Computed values

According to r2SCAN+rVV10, C6H4MoN6O8Zn2 (space group I-42m, no. 121) has a field gradient Vzz (Zn) of -4.57 ×10²¹ V/m², a field gradient's asymmetry (Zn) of 0.70, a quadrupole coupling size (Zn) of 13.5 MHz, a highest NQR line (Zn) of 3.75 MHz, a field gradient Vzz (Mo) of -0.18 ×10²¹ V/m² and a field gradient's asymmetry (Mo) of 0.00. At the r2SCAN level, the Ca-Mg-Pt compound CaMg4Pt2 (space group P42/mnm, no. 136) shows an electrons per atom (filled shells, Pt 5d) of 9.5 and a band centre from the Fermi level (filled shells, Pt 5d) of -3.18 eV. According to r2SCAN, VRhGa (space group P63/mmc) has an interband ε2 (3 eV) of 12 and an interband ε2 (5 eV) of 10. According to r2SCAN+U+rVV10, MnF5 (manganese fluoride) (space group P21, no. 4) has an elastic constant (C44) of 13.9 GPa, an elastic constant (C55) of 8.8 GPa, an elastic constant (C66) of 8.8 GPa, an elastic constant (C15) of -3.0 GPa, an elastic constant (C25) of 1.2 GPa and an elastic constant (C35) of -1.1 GPa. In the lab, LiNbO3 (R3c) shows a band gap of 3.76 eV (powder, diffuse reflectance). According to HSE06, LiNbO3 (space group Amm2) has a computed band gap of 3.49 eV. At the r2SCAN level, Y8Ge5P (space group I-4, no. 82) shows a states at the Fermi level per eV per atom of its element (Y 4d) of 1.19, a states at the Fermi level per eV per atom of its element (Ge 4s) of 0.009, a states at the Fermi level per eV per atom of its element (Ge 4p) of 0.088 and a states at the Fermi level per eV per atom of its element (P 3p) of 0.060. At the r2SCAN level, the W-Rh-Cu compound W2Rh9Cu (space group P4/mmm, no. 123) shows a states at the Fermi level per eV per atom of its element (W 5d) of 0.35, a states at the Fermi level per eV per atom of its element (Rh 4d) of 0.61 and a states at the Fermi level per eV per atom of its element (Cu 3d) of 0.30. According to r2SCAN, Cs3KHg2F9 (space group P-3m1) has a mean spins with what they induce (Hg) of 0.35 μB. According to r2SCAN+U, Ga2Cr4O9 (gallium chromium oxide) (space group P-3c1, no. 165) has a bulk over shear modulus of 1.99, a longitudinal sound speed of 8.38 km/s, a transverse sound speed of 4.60 km/s, a mean sound speed of 5.13 km/s, a Debye temperature of 715 K and a minimum lattice thermal conductivity of 2.1 W/(m K). According to r2SCAN, the Ba-Pd-Pt compound Ba3Pd2Pt7 (space group R-3m, no. 166) has a states at Fermi level with spin-orbit coupling of 0.50 per eV per atom. According to r2SCAN+rVV10, KSr2NpBr8 (potassium strontium neptunium bromide) (space group P2/m, no. 10) has a formation energy of -2.13 eV per atom. At the r2SCAN level, Y2Ir4SnGe3 (yttrium iridium tin germanide) (space group P-4m2, no. 115) shows a nearest neighbours (Ir–Ge) of 2.39 Å, a nearest neighbours (Ir–Sn) of 2.59 Å and a nearest neighbours (Y–Ge) of 3.19 Å.